Calculated properties

Q: What does PBE give for ScTiN$_2$ in Pmmn, #59 (uniaxial strain ε = +1% along [010])?
A: The DOS within ~0.2 eV of E$_F$ is 0.311 states/eV per atom, the E$_{strain}$ is 1.362 meV atom⁻¹ and the uniaxial stress (+ tensile, − compressive) is 4.148 GPa.

Q: What does GFN1-xTB (tight binding) give for a sheet of Nb3Se2S4?
A: The DOS within ~0.2 eV of E$_F$ is 1.508 states/eV per atom and the average two-dimensional elastic modulus E$_{2D}$ is 42.79 N/m.

Q: What does WC give for NbTiCSi in P4/mmm, #123 (at 1.5 GPa)?
A: The DOS within ~0.2 eV of E$_F$ is 0.446 states/eV per atom and the mean Fermi speed is 4.844 10⁵ m/s.

Q: What does BLYP give for a sheet of Hf2VSe6?
A: The DOS within ~0.2 eV of E$_F$ is 0.519 states/eV per atom, the spin polarization near E$_F$ is 82.76 % and the largest local spin magnetic moment μ$_{spin}$ is 1.233 Bohr magnetons.

Q: What does r2SCAN give for NbSn$_2$O$_6$ in P$\bar{3}$m1, #164?
A: The DOS within ~0.2 eV of E$_F$ is 0.335 states/eV per atom.

Q: What does PBEsol give for W4FeNiB4 in C2/m (+3% biaxial strain in the (100) plane, other dimensions held)?
A: The DOS within ~0.2 eV of E$_F$ is 0.420 states/eV per atom, the E$_{strain}$ is 44.05 meV atom⁻¹ and the mean in-plane stress σ$_∥$ (positive = tensile) is 21.67 GPa.

Task: estimate the LDA result for Ba2RuTaO6 in P4/mmm (+2.4% biaxial strain in the (001) plane).
Answer: DOS within ~0.2 eV of E$_F$ 0.347 states/eV per atom, spin polarization near E$_F$ -25.41 % and largest local spin magnetic moment μ$_{spin}$ 0.770 Bohr magnetons

Task: estimate the r2SCAN result for L10 NiPt.
Answer: DOS within ~0.2 eV of E$_F$ 1.023 states/eV per atom, mean Fermi speed 4.163 10⁵ m/s, spin polarization near E$_F$ -63.34 % and largest local spin magnetic moment μ$_{spin}$ 0.963 Bohr magnetons
Measurements on Ni0.5Pt0.5 (alloy, Fm-3m) find an ordered moment of 0.28 μB (for Ni, magnetic diffuse neutron scattering).

Task: estimate the PBE result for TiMoRh$_3$Co$_3$ in P4mm, #99.
Answer: DOS within ~0.2 eV of E$_F$ 0.804 states/eV per atom

Q: What does LAK give for Ba$_2$CdGeO$_5$ in Pmm2, #25?
A: The DOS within ~0.2 eV of E$_F$ is 0.147 states/eV per atom.

Task: estimate the r2SCAN result for an atomically thin sheet of NbSSe (uniaxial strain of +1.5% in the sheet plane, transverse to the shortest primitive vector, no Poisson relaxation).
Answer: DOS within ~0.2 eV of E$_F$ 0.943 states/eV per atom, E$_{strain}$ 2.489 meV atom⁻¹ and in-plane uniaxial stress (+ tensile, − compressive) 1.486 N/m

Q: What does PBEsol give for ordered Ta$_{0.5}$Nb$_{0.5}$N in Pmm2, #25?
A: The DOS within ~0.2 eV of E$_F$ is 0.062 states/eV per atom.

Q: What does PBEsol give for VTaSi$_2$ in Immm, #71?
A: The DOS within ~0.2 eV of E$_F$ is 0.582 states/eV per atom and the mean Fermi speed is 5.492 10⁵ m/s.

Task: estimate the LDA result for NiCu$_2$Al in R$\bar{3}$m, #166 (uniaxial strain ε = +1.5% along [0001]).
Answer: DOS within ~0.2 eV of E$_F$ 0.608 states/eV per atom and mean Fermi speed 4.457 10⁵ m/s

Q: What does PBEsol give for ordered Ta$_{0.75}$Nb$_{0.25}$C in Pm$\bar{3}$m, #221 (remark: doubtful)?
A: The DOS within ~0.2 eV of E$_F$ is 0.332 states/eV per atom.

Task: estimate the PBEsol result for Cu$_2$AgSn in Fm$\bar{3}$m, #225.
Answer: DOS within ~0.2 eV of E$_F$ 0.214 states/eV per atom and mean Fermi speed 12.38 10⁵ m/s

Task: estimate the PW91 result for TaVC$_2$ in P4/mmm, #123 (same cell size and shape as TaNbC$_2$).
Answer: DOS within ~0.2 eV of E$_F$ 0.589 states/eV per atom and mean Fermi speed 4.605 10⁵ m/s

Q: What does SCAN give for Zr$_3$CrN$_4$ in Pm$\bar{3}$m, #221?
A: The DOS within ~0.2 eV of E$_F$ is 0.309 states/eV per atom, the spin polarization near E$_F$ is 16.78 % and the largest local spin magnetic moment μ$_{spin}$ is 3.280 Bohr magnetons.

Q: What does r2SCAN give for MoBC in P$\bar{6}$m2, #187 (remark: doubtful: it relaxed to a cell whose proportions differ from the given one's by over 8%)?
A: The DOS within ~0.2 eV of E$_F$ is 0.563 states/eV per atom and the mean Fermi speed is 4.953 10⁵ m/s.

Q: What does LDA give for fcc copper?
A: The DOS within ~0.2 eV of E$_F$ is 0.276 states/eV per atom, the mean Fermi speed is 11.55 10⁵ m/s, the arithmetic mean of the Voigt and Reuss shear moduli is 59.96 GPa, the polycrystalline Young's modulus (Hill) is 163.2 GPa, the second-order elastic constant C$_{11}$ is 233.1 GPa and the second-order elastic constant C$_{12}$ is 177.4 GPa.
Measurements on it find a shear modulus of 48.3 GPa (293 K, isotropic aggregate), a Young's modulus of 117 GPa (bulk material), a C11 of 170 GPa (fcc, single crystal, listed beside 0 K calculations) and a C12 of 121.4 GPa (A1, single crystal, 298 K, adiabatic).

Task: estimate the PBEsol result for Ta2NbSi6 in C222 (-1.2% uniaxial strain along [010]).
Answer: DOS within ~0.2 eV of E$_F$ 0.355 states/eV per atom, E$_{strain}$ 2.453 meV atom⁻¹ and uniaxial stress (+ tensile, − compressive) -4.513 GPa

Q: What does r2SCAN give for Cu$_2$NI in I$\bar{4}$m2, #119 (at 8 GPa)?
A: The DOS within ~0.2 eV of E$_F$ is 0.591 states/eV per atom and the mean Fermi speed is 3.655 10⁵ m/s.

Task: estimate the PBEsol result for MoRu in P$\bar{6}$m2, #187.
Answer: DOS within ~0.2 eV of E$_F$ 0.912 states/eV per atom, mean Fermi speed 4.981 10⁵ m/s and total energy with respect to the Amm2 structure -100.5 meV atom⁻¹

Q: What does PBE give for nickel diarsenide (NiAs$_2$) in Fm$\bar{3}$m, #225 (uniaxially strained by +1.5% along [110], zero transverse strain)?
A: The DOS within ~0.2 eV of E$_F$ is 0.336 states/eV per atom, the mean Fermi speed is 5.434 10⁵ m/s, the E$_{strain}$ is 1.549 meV atom⁻¹ and the uniaxial stress (+ tensile, − compressive) is 1.894 GPa.

Q: What does PBEsol give for InGaNAs in P3m1, #156?
A: The DOS within ~0.2 eV of E$_F$ is 0.125 states/eV per atom.

Task: estimate the PBEsol result for Fe2PtNi in Pmm2 (-1.5% biaxial strain in the (010) plane, other dimensions held).
Answer: DOS within ~0.2 eV of E$_F$ 0.868 states/eV per atom, mean Fermi speed 3.037 10⁵ m/s, spin polarization near E$_F$ -39.79 %, largest local spin magnetic moment μ$_{spin}$ 2.606 Bohr magnetons, E$_{strain}$ 9.912 meV atom⁻¹ and mean in-plane stress σ$_∥$ (positive = tensile) -8.635 GPa

Task: estimate the PBEsol result for ordered In$_{0.2}$Ga$_{0.8}$As$_{0.4}$Sb$_{0.6}$ in R3m, #160 ((0001) biaxial strain, ε = +1%).
Answer: DOS within ~0.2 eV of E$_F$ 0.031 states/eV per atom, E$_{strain}$ 1.869 meV atom⁻¹ and mean in-plane stress σ$_∥$ (positive = tensile) 1.164 GPa

Q: What does PW91 give for RuNi in P4/mmm?
A: The DOS within ~0.2 eV of E$_F$ is 1.338 states/eV per atom and the mean Fermi speed is 3.763 10⁵ m/s.

Q: What does PBE+D3(BJ) give for CuZnS$_2$ in P$\bar{4}$m2, #115?
A: The DOS within ~0.2 eV of E$_F$ is 0.645 states/eV per atom and the mean Fermi speed is 3.391 10⁵ m/s.

Task: estimate the PBEsol result for PbSi$_3$Ge$_4$ in P3m1, #156.
Answer: DOS within ~0.2 eV of E$_F$ 0.110 states/eV per atom

Task: estimate the PBE result for VTiC$_2$ in P4/mmm, #123.
Answer: DOS within ~0.2 eV of E$_F$ 0.435 states/eV per atom, mean Fermi speed 4.242 10⁵ m/s, arithmetic mean of the Voigt and Reuss shear moduli 200.7 GPa, polycrystalline Young's modulus (Hill) 484.9 GPa, second-order elastic constant C$_{11}$ 534.0 GPa and second-order elastic constant C$_{12}$ 169.5 GPa

Q: What does PBEsol give for PtSn4-type IrSn$_4$ ((001) biaxial strain, ε = +0.75%)?
A: The DOS within ~0.2 eV of E$_F$ is 0.420 states/eV per atom and the mean in-plane stress σ$_∥$ (positive = tensile) is 0.489 GPa.